Calculations on V_Y^{0} in Al3YO6 in R3, No. 146 (40-atom cell, from the pure elements) with MACE-MPA-0+D3(BJ) (machine-learned potential) yield a defect formation enthalpy ΔH_f of 11.96 eV. Calculations on N substituting for O (site 4 of 4) in Ba2SrHf3O9 in Cmmm (1 in 18) with DFT-r2SCAN yield a total magnetic moment per cell of 1 μ_B and a largest local spin magnetic moment μ_spin of 0.650 μ_B. With DFT-PBE, we obtain for Hf3Ti in Imm2 a density of states N(E) averaged over approximately E_F ± 0.4 eV of 1.013 states/eV per atom. With DFT-PBEsol, we obtain for an In3NPSb(11-20) slab in P3m1, No. 156 (4.0 Å film) a conduction band minimum below the vacuum level of 3.80 eV. With HSE03, we obtain for a (0001) film of magnesium titanate (about 9 Å thick, with Sr for the outermost Mg) an E_vac − E_VBM of 3.99 eV. As measured, Ga (Cmce) has a mean surface energy of 0.767 J/m² (283 to 293 K). Calculations on an alpha-gallium(100) slab (4.5 Å film) with DFT-PBEsol yield a surface energy of 0.70 J m⁻². Calculations on Pb_Zr in ZrHfCN in R3m, No. 160 (12.5% Pb) with DFT-PBEsol yield a density of states N(E) averaged over approximately E_F ± 0.4 eV of 0.248 states/eV per atom. With DFT-PBEsol, we obtain for an AgCo(11-20) slab in R-3m, No. 166 (8.0 Å film) a work function φ of 4.25 eV. With MS2, we obtain for Pt5S7Se3 in P3m1, No. 156 (remark: doubtful: it includes the strain energy of another functional's geometry) an E_f of -0.32 eV/atom. With DFT-PBEsol, we obtain for a FeLa2O2S2(010) slab in C2/m, No. 12 (3.9 Å film) a nearest-neighbor distance averaged over all atoms of 2.121 Å, a film thickness t from the outermost nuclear positions of 2.280 Å and a shortest nearest-neighbor distance of 1.902 Å. Calculations on SnPbTe2 in P4/mmm, No. 123 with DFT-PBE yield a lattice parameter a of 4.587 Å, a c lattice constant of 6.507 Å, a ρ of 7.047 g/cm³, a nearest-neighbor distance averaged over all atoms of 3.244 Å and a shortest nearest-neighbor distance of 3.244 Å. With HSE06@PBE, we obtain for an Al3Ga2P2As3(100) slab in Imm2, No. 44 (4.0 Å film) a conduction band minimum below the vacuum level of 3.46 eV. Calculations on the (11-20) surface of In3Ga2P2As3 in R3m (4.1 Å film) with DFT-PBEsol yield a conduction band minimum below the vacuum level of 3.69 eV. Measurements on bulk CdF2 (Fm-3m) find a smallest direct gap of 8.7 eV. With DFT (LDA), we obtain for the (110) surface of fluorite CdF2 in Fm-3m (9.4 Å film) a theoretical direct band gap of 3.074 eV. Calculations on a (100) film of ZrO2 (about 8 Å thick) with r2SCAN+rVV10 yield a conduction band minimum below the vacuum level of 3.61 eV. With PET-OMat-S (machine-learned potential), we obtain for the (110) surface of TiNiCuZn in P4mm (6.5 Å film) a surface energy of 1.46 J m⁻².